Calculated properties

Within r²SCAN+rVV10, SrIn2P2 (space group P63/mmc) is found to have a V/N of 26.1 Å3/atom. When SrIn2P2 (P63/mmc) is measured, the volume is 25.86 Å³/atom (90 K, diffraction). Within r²SCAN+rVV10, C6H4F2 (space group P21/c) is found to have a CBM effective mass of 5.80 m0.